At the G0W0 from HSE06 level, alpha-Mg₂SiO₄ (structure from r2SCAN relaxation) shows a calculated band gap of 8.81 eV. Experiment gives it a band gap of 8.8 eV (forsterite, 298 K, approximate value).
According to LAK, defect chalcopyrite ZnGa₂S₄ (structure from r2SCAN relaxation) has a calculated least direct gap of 3.36 eV.
According to r2SCAN+D4, CoBr2 (P-3m1) has a volume of 24.6 Å³/atom.
At the revPBE level, uvarovite (Ca₃Cr₂Si₃O₁₂) shows a bulk modulus of 133 GPa. Experiment gives Ca3Cr2Si3O12 (Ia-3d) a bulk modulus of 162 GPa (uvarovite, garnet, single crystal, 298 K, adiabatic).
According to PET-MAD (a learned potential that was trained on r2SCAN), at its own relaxed structure and not DFT's, ZrIrSn (P-62c) has a formation energy of -0.83 eV/atom.
According to RPBE, PbTaSe₂ (#187) has a lattice constant a of 3.516 Å and a lattice constant c of 9.622 Å. When it is measured, a = 3.447, c = 9.353 Å (295 K, powder X-ray diffraction).
At the r2SCAN0 level, α-SnSe (at the r2SCAN+rVV10 geometry) shows a calculated least direct gap of 2.10 eV. In the lab, SnSe (Pnma) shows a smallest direct gap of 1.05 eV (orthorhombic layered Pmcn, 300 K, polarised white-light reflection/transmission).
At the r2SCAN+rVV10 level, iseite (Mn₂Mo₃O₈) shows a calculated band gap of 1.03 eV.
According to vdW-DF2, K2CuGa3Se6 (C2/c) has a volume of 29.1 Å³/atom. Experiment gives it a volume of 26.18 Å³/atom (293 K, diffraction).
At the LAK level, HgCdSBr (#65) shows a formation energy of -0.34 eV/atom.
At the r2SCAN+D4 level, K₃Cu₃Th₂S₇ (#63) shows a lattice constant a of 4.041 Å, a lattice constant b of 14.015 Å and a lattice constant c of 24.624 Å.
According to revPBE, perovskite KMgF₃ (remark: without LO-TO splitting) has a highest zone-center phonon of 379 cm-1. As measured, it has a highest zone-centre phonon of 456.7 cm⁻¹ (single crystal, infrared reflectivity at room temperature).
According to revPBE, BiTeCl (P63mc) (remark: it relaxed far from the starting structure) has a lattice constant a of 4.352 Å and a lattice constant c of 16.684 Å. Experimentally, it has a = 4.245, c = 12.399 Å (hexagonal layered low-pressure phase, single crystal, single-crystal XRD).
According to DFT-PBEsol, Sn4As3 (R-3m) has a formation energy of -0.09 eV/atom.
At the RPBE level, calcite-type FeCO₃ shows a lattice constant a of 4.779 Å and a lattice constant c of 15.931 Å. In experiments on it, a = 4.689, c = 15.373 Å (siderite, calcite type).
According to HSE06+D3, NaInO2 (R-3m) has a calculated band gap of 3.80 eV. When it is measured, the band gap is 3.9 eV (powder).